- GeBi2Te4 [#166]: rVV10 volume 33.9 A^3/atom [observed: volume = 29.61 Å³/atom (diffraction)]
- Sc3CoC4 [Immm]: GGA-PBEsol volume 10.8 A^3/atom [observed: volume = 11.11 Å³/atom (293 K, diffraction)]
- HfZrSe4 [#13]: PET-OMAD-S+D3(BJ) (machine-learned potential) volume 22.6 A^3/atom
- HfTi2Nb2C2N3 [#44]: r2SCAN meta-GGA volume 10.7 A^3/atom